Simulation summary

wurtzite AlN co-doped with Zn (16.7% of cation sites) and Zr (16.7% of cation sites), (0001) growth plane, +2% biaxial strain, disorder represented by a single quasi-random Al32Zn8Zr8N48 supercell / LDA (remark: not checked against measurements) / lattice constant a 3.264 Å / lattice constant c 4.902 Å
anatase TiO2 with 1 Ca for Ti and 2 Ta for Ti in 16 formula units, lowest arrangement found, stress-free, space group P1, the ideal anatase cell's axes a ≤ b / GGA-PBEsol (remark: not checked against measurements) / lattice constant a 3.789 Å / lattice constant b 3.812 Å / lattice constant c 9.834 Å / volume per formula unit 35.51 Å³ / largest deviation of a cell angle from 90° 0.2 degrees
AuCu3-type In3Y / r²SCAN / lattice constant a 4.616 Å [observed: a = 4.6 Å (diffraction)]
wurtzite-structure AlN with 16.7% of its cation sites occupied by B, (0001) growth plane, -2% biaxial strain, disorder represented by a single quasi-random Al40B8N48 supercell / LDA (remark: not checked against measurements) / lattice constant a 2.942 Å / lattice constant c 4.870 Å
wurtzite-structure Ga0.75Sc0.25N with 12.5% of its cation sites occupied by La, fully relaxed, single Ga30Sc12La6N48 SQS / r²SCAN+rVV10 (remark: not checked against measurements) / lattice constant a 3.381 Å / lattice constant c 5.269 Å
(Sc, Sb) co-doped rutile TiO2 with 2 Sc and 2 Sb on Ti sites in 8 formula units, minimum-energy configuration among those sampled, fully optimized, C2/m symmetry, axes as in undistorted rutile, ordered a ≤ b / GGA-PBEsol (remark: not checked against measurements) / lattice constant a 4.672 Å / lattice constant b 4.672 Å / lattice constant c 3.055 Å / volume per formula unit 33.33 Å³ / largest deviation of a cell angle from 90° 1.7 degrees
wurtzite Al0.75Sc0.25N with Y on 4.17% of the cation sites, stress-free, one quasi-random Al34Sc12Y2N48 cell / r²SCAN (remark: not checked against measurements) / lattice constant a 3.252 Å / lattice constant c 5.038 Å
cubic rocksalt (B1) Al0.67Sc0.33N with 4.17% lutetium substitution on the cation sublattice, fully relaxed, single Al30Sc16Lu2N48 SQS / r²SCAN (remark: not checked against measurements) / lattice constant a 4.254 Å
the 180° domain wall on (010) in polar orthorhombic (Pca21) Zr0.875Ti0.125O2, with the tetragonal pattern kept and the polar layers in register, one random arrangement of 216 sites / r²SCAN+rVV10 / lattice constant a (of a single domain) 5.256 Å / lattice constant b (of a single domain) 5.019 Å / lattice constant c (of a single domain) 5.051 Å
polar o-HfO2 co-doped on the cation sublattice with Al (6.25%) and Nb (6.25%), (001) growth plane, 0% biaxial strain, disorder represented by a single quasi-random Hf28Al2Nb2O64 supercell / r²SCAN+rVV10 (remark: not checked against measurements) / lattice constant a 5.235 Å / lattice constant b 4.979 Å / lattice constant c 5.022 Å
zinc blende Al0.67Sc0.33N with P on 8.33% of the anion sites, fully relaxed, single Al32Sc16P4N44 SQS / r²SCAN (remark: not checked against measurements) / lattice constant a 4.619 Å
wurtzite AlN alloyed with Y at 25% of cation sites, with Y filling contiguous (0001) planes in turn, fully relaxed Al36Y12N48 supercell / r²SCAN (remark: not checked against measurements) / lattice constant a 3.250 Å / lattice constant c 5.309 Å
anti-NiAs-type niobium(III) nitride / GGA-PBEsol / lattice constant a 2.959 Å / lattice constant c 5.507 Å [observed: a = 2.965, c = 5.535 Å (δ', hexagonal)]
zinc blende AlN with Zn on 16.7% of the cation sites and Hf on 16.7% of the cation sites, stress-free, one quasi-random Al32Zn8Hf8N48 cell / LDA (remark: not checked against measurements) / lattice constant a 4.460 Å
wurtzite-structure AlN with 16.7% of its cation sites occupied by Gd, (0001) growth plane, -3% biaxial strain, disorder represented by a single quasi-random Al40Gd8N48 supercell / LDA (remark: not checked against measurements) / lattice constant a 3.112 Å / lattice constant c 5.184 Å
rock salt ZnO with uncompensated vacancies on 6.25% of the O sites, fully relaxed Zn48O45 supercell / GGA-PBEsol (remark: not checked against measurements; an electronic state is unsure) / lattice constant a 4.256 Å
HfO2 (polar orthorhombic Pca2₁) doped with Mg on 3.12% of the cation sublattice and charge-balanced by vacancies on 1.56% of O sites, (001) growth plane, 0% biaxial strain, disorder represented by a single quasi-random Hf31MgO63 supercell / LDA (remark: not checked against measurements) / lattice constant a 5.174 Å / lattice constant b 4.975 Å / lattice constant c 5.008 Å
perovskite-phase SrHfO3 with 1 magnesium and 2 tantalum co-substituted for hafnium in every 8 formula units, minimum-energy configuration among those sampled, fully optimized, P-1 symmetry, a ≤ b ≤ c in pseudocubic notation / LDA (remark: not checked against measurements) / lattice constant a 4.001 Å / lattice constant b 4.003 Å / lattice constant c 4.011 Å / volume per formula unit 64.25 Å³ / mean bond angle at the anions that join octahedra 157.8 degrees / largest deviation of a cell angle from 90° 0.3 degrees
aluminium (Al) / RPBE / lattice constant a 4.066 Å [observed: a = 4.05 Å (pure aluminum)]
Al-doped polar orthorhombic (Pca2_1) HfO2 with Al on 6.25% of cation sites, compensating vacancies on 1.56% and uncompensated vacancies on 3.12% of the O sites, fully relaxed, single Hf30Al2O61 SQS / LDA (remark: not checked against measurements) / lattice constant a 5.160 Å / lattice constant b 4.949 Å / lattice constant c 4.965 Å
Ca-alloyed BaZrO3 perovskite with 6 Ca on the Ba sublattice per 8 formula units, one quasi-random supercell, stress: none, space group: P42mc, pseudocubic axes: a ≤ b ≤ c / r²SCAN+rVV10 (remark: not checked against measurements) / lattice constant a 4.052 Å / lattice constant b 4.061 Å / lattice constant c 4.061 Å / volume per formula unit 66.83 Å³
wurtzite GaN co-doped with Mg (33.3% of cation sites) and Ta (16.7% of cation sites), fully relaxed, single Ga24Mg16Ta8N48 SQS / GGA-PBEsol (remark: not checked against measurements) / lattice constant a 3.306 Å / lattice constant c 5.200 Å
Li-Ir-Al compound LiIrAl2 (#225) / RPBE / lattice constant a 6.080 Å [observed: a = 6.006 Å (diffraction)]
Al0.67Sc0.33N in the sodium chloride structure with Ca occupying 2.08% of the cation positions and O occupying 2.08% of the anion positions, fully relaxed, single Al31Sc16CaN47O SQS / GGA-PBEsol (remark: not checked against measurements) / lattice constant a 4.229 Å
anatase TiO2 with 1 Be for Ti and 2 F for O in 16 formula units, lowest arrangement found, stress-free, space group P1, the ideal anatase cell's axes a ≤ b / GGA-PBEsol (remark: not checked against measurements) / lattice constant a 3.766 Å / lattice constant b 3.771 Å / lattice constant c 9.534 Å / volume per formula unit 33.84 Å³ / largest deviation of a cell angle from 90° 0.3 degrees
Lu-Ag-Sn compound LuAgSn (#186) / r²SCAN / lattice constant a 4.655 Å / lattice constant c 7.284 Å [observed: a = 4.635, c = 7.232 Å (Guinier X-ray powder diffraction)]
Si-substituted Pca2₁ Hf0.5Zr0.5O2, 6.25% of cation sites, (111) growth plane, -2% biaxial strain, disorder represented by a single quasi-random Hf15Zr15Si2O64 supercell / LDA (remark: not checked against measurements) / lattice constant a 5.196 Å / lattice constant b 4.931 Å / lattice constant c 4.960 Å
wurtzite-structure GaN with 4.17% of its cation sites occupied by B, fully relaxed, single Ga46B2N48 SQS / HSE (remark: not checked against measurements) / lattice constant a 3.158 Å / lattice constant c 5.136 Å
cubic rocksalt (B1) ZnO with 16.7% magnesium substitution on the cation sublattice, fully relaxed, single Zn40Mg8O48 SQS / GGA-PBEsol (remark: not checked against measurements) / lattice constant a 4.256 Å
Si-substituted anatase TiO2 (1 Si on Ti sites per 8 formula units), P-42m, cell relaxed at zero pressure, axes as in ideal anatase with a ≤ b / LDA (remark: not checked against measurements) / lattice constant a 3.701 Å / lattice constant b 3.701 Å / lattice constant c 9.406 Å / volume per formula unit 32.20 Å³
perovskite phase of SrTiO3, (111) film clamped to the lattice of BaSnO3, space group Cc, pseudocubic axes a ≤ b ≤ c / GGA-PBEsol (remark: not checked against measurements) / lattice constant a 4.004 Å / lattice constant b 4.030 Å / lattice constant c 4.030 Å / volume per formula unit 64.76 Å³ / mean bond angle at the anions that join octahedra 165.5 degrees / largest deviation of a cell angle from 90° 3.0 degrees
perovskite-phase CaTiO3 with 1 magnesium and 2 tantalum co-substituted for titanium in every 8 formula units, minimum-energy configuration among those sampled, fully optimized, P1 symmetry, a ≤ b ≤ c in pseudocubic notation / GGA-PBEsol (remark: not checked against measurements) / lattice constant a 3.827 Å / lattice constant b 3.841 Å / lattice constant c 3.856 Å / volume per formula unit 56.65 Å³ / mean bond angle at the anions that join octahedra 151.9 degrees / largest deviation of a cell angle from 90° 1.5 degrees